| Compound | Symmetry | Functional | Result | observed |
|---|---|---|---|---|
| C1 Hf2 S1 | R-3m, no. 166 | r2SCAN | density 11.06 g/cm³; cohesive energy 7.23 eV/atom; states at Fermi level 0.274 per eV per atom | - |
| fluorite-type purple plague | - | PBEsol, at 300 K with vibrations | volume at 300 K with vibrations by PBEsol 18.23 Å³ per atom | volume = 18.00 Å³/atom (diffraction) |
| KBiP2S6 | P21 | r2SCAN+rVV10 | net moment 0.00 μB/atom | - |
| S3 Si1 Sr1 | Cmce, no. 64 | r2SCAN+rVV10 | net moment 0.00 μB/atom | - |
| Na3PO2S2 | Cm | r2SCAN+rVV10 | volume 18.2 Å³/atom | Na3PO2S2 (Pbca): volume = 18.17 Å³/atom (diffraction) |
| Rh5 Ti3 | P21/m, no. 11 | r2SCAN | net moment 0.00 μB/atom | - |
| Cu3 Li1 S8 | C2/m, no. 12 | r2SCAN | width of the clear window above the lowest plasmon 0.39 eV; width of the hyperbolic range of photon energy 0.03 eV; chroma C* 42; lightness L* 52; redness a* 40; yellowness b* 12 | - |
| Ba1 Ge3 | I4/mmm, no. 139 | r2SCAN | net moment 0.00 μB/atom | - |